Benchmark for Ca3Ga2Si3O12 (Ia-3d)

### Volume
| source | value | notes |
|---|---|---|
| r2SCAN+rVV10 | 10.67 Å³/atom | calculated |
| DFT (r2SCAN) | 10.75 Å³/atom | calculated |
| hybrid DFT (HSE06) | 10.78 Å³/atom | calculated |
| measured | 10.85 Å³/atom | diffraction |